First-principles data

With HISS, we obtain for CaAl$_2$S$_4$ (No. 66) a calculated band gap of 5.3 eV. As measured, CaAl2S4 (Fddd) has an optical gap of 4.83 eV (at 13 K, by optical absorption, on a single crystal). Calculations on ScHfRuCo (No. 216) with HISS+SOC yield a calculated band gap of 0.0 eV.